Calculated properties

With r2SCANh, we obtain for MgCdSn (F-43m) a ΔHf of -0.11 eV/atom.
With r²SCAN, we obtain for rhombohedral GdUN2 (R-3m) (remark: the magnetic order is undecided) a largest atomic magnetic moment of 6.94 μ_B, a saturation magnetisation μ_0M_s of 0.00 T, an abs(P(EF)) of 0.0 % and an energetic preference for ferromagnetism over the lowest-lying alternative ordering of -2 meV per magnetic atom.
With PBE, we obtain for tetragonal Dy2Pd2Pb (P4/mbm) (remark: 4f moments left out) a magnetic moment of 0.00 Bohr magnetons per atom.
Calculations on RbNaBe2F6 (P21) with r²SCAN yield a bulk modulus B0 of 23 GPa.
Calculations on orthorhombic KHClF (Ima2) with r²SCAN yield a ΔHf of -1.94 eV/atom.
Calculations on K9Pb (P-6m2) with r²SCAN yield a ΔHf of -0.03 eV/atom.
In the lab, PON (alloy, I-42d) shows a formation enthalpy of -371.7 kJ/mol (298 K, high-temperature solution calorimetry in sodium molybdate melt). With PBE, we obtain for rhombohedral phosphoryl nitride (PON) (R32) a ΔHf of -1.06 eV/atom.
With r²SCAN, we obtain for tetragonal EuAg2Si2 (I4/mmm) a ΔHf of -0.38 eV/atom.
With r²SCAN, we obtain for trigonal Na2PdC2 (P-3m1) an electronic contribution to the dielectric constant from r2SCAN of 6.58.
With r2SCAN+rVV10, we obtain for tetragonal LiMnSb (P4/nmm) a calculated bandgap energy of 0.59 eV.
Calculations on hexagonal UIrGe (P-62m) with r²SCAN yield an average volume per atom of 18.6 A^3/atom.
Calculations on rhombohedral nickelous chloride (NiCl2) (R-3m) with PBE yield a magnetic moment of 0.00 Bohr magnetons per atom.
Calculations on tetragonal Sc2CoIr5B2 (P4/mbm) with r²SCAN yield a mass per unit volume of 14.25 g/cm^3 and a cohesive energy of 6.83 eV/atom.
Calculations on IrSbP (P213) with r²SCAN yield an average volume per atom of 18.5 A^3/atom.
With r²SCAN, we obtain for Cu2Mn3O8 (C2/m) (remark: the magnetic order is undecided) a magnetic moment of 0.23 Bohr magnetons per atom.
Calculations on monoclinic La3Cu3As4 (C2/m) with r²SCAN yield an average volume per atom of 22.3 A^3/atom.